Computed values

Q: What does DFT-r2SCAN give for barium scandium nickel phosphide (BaScNi4P4) in P4/mmm?
A: The crystallographic density D_x is 5.78 g/cm^3, the energy above the lowest-energy combination of other phases is 27 meV/atom, the crystal binding energy relative to isolated atoms is 4.76 eV/atom and the DOS at E_F is 0.56 per eV per atom.

Q: What does DFT-r2SCAN give for Er2Co2Sn in Cmmm?
A: The E_form is -0.45 eV/atom.

Q: What does HSE06+D3 give for SrGeTeO6 in P312?
A: The V/N is 13.1 Å³ per atom.
As measured, it has a volume of 13.34 Å³/atom (diffraction).

Task: estimate the r²SCAN+rVV10 result for rubidium potassium cadmium chloride (Rb3KCdCl6) in R-3c.
Answer: bulk modulus K 20 GPa